Simulation summary

A copper atom occupying a zinc lattice site in a sheet of MgZnCl4 (dopant: Cu, 16.7%) was studied in AM05, where its net μ_spin per cell equals 1 μB and its maximum atom-resolved spin moment equals 0.464 μB.

GaAl5N6 (R3) was studied in r2SCAN meta-GGA, where its a-axis length equals 5.400 Å and its c lattice constant equals 15.05 Å.

Within PET-MAD-S 1.6 (machine-learned potential), Zn2Cd4Se3Te3 (Cm) is found to have a Voigt–Reuss–Hill shear modulus of 16.61 GPa, an E_Hill of 44.35 GPa, a highest Γ-point phonon frequency of the simulation cell of 203.9 cm-1 and an alloy formation enthalpy from the P3m1 parent compounds Cd2SeTe and Zn2SeTe of 2.310 meV atom⁻¹.

Within r2SCAN meta-GGA, Ag substituting for Si (site 1 of 2) in coesite (SiO2) (C2/c) (1 in 8) is found to have a net μ_spin per cell of 1 μB and a maximum atom-resolved spin moment of 0.402 μB.

Within r²SCAN+D3(BJ), an arsenic atom occupying a carbon lattice site in zinc-blende GeC (1/16 substitution) (remark: doubtful) is found to have a net μ_spin per cell of 0.332 μB and a maximum atom-resolved spin moment of 0.007 μB.

Experiment gives CsO3Cl (R3m) a formation enthalpy of -412 kJ/mol (at 298 K). CsO3Cl (Pmn21) was studied in DFT (PBE), where its heat of formation equals -0.76 eV atom⁻¹.

AgGa4 (Ccce) was studied in DFT (PBEsol) (remark: doubtful), where its lattice constant b equals 11.96 Å.

Within DFT (PBE), Ti2InN3 (P-3m1) (remark: doubtful: it includes the strain energy of another functional's geometry) is found to have a heat of formation of -0.91 eV atom⁻¹.

An ultrathin sheet of WSeTe (R3m) (thickness 1 layer) was studied in r²SCAN+D3(BJ) (remark: doubtful), where its electron affinity (EA) equals 3.25 eV.

As measured, CuSbS2 (Pnma) has an optical gap of 1.5 eV (surface oxidised to antimony oxide, optical measurements). chalcostibite CuSbS2 (Pnma) was studied in HSE06 hybrid DFT, where its theoretical Eg equals 1.66 eV.

Within DFT-LDA, ScTiN2 (P4/mmm) is found to have an electronic density of states near the Fermi level (within about 0.4 eV) of 0.267 states/eV per atom, an alloy formation enthalpy from the Fm-3m parent compounds ScN and TiN of 20.21 meV atom⁻¹ and a highest Γ-point phonon frequency of the simulation cell of 628.2 cm-1.

Within DFT (PBEsol), RuCoSi2(001) (P21) (d_slab = 4.6 Å) is found to have a vacuum work function of 4.66 eV.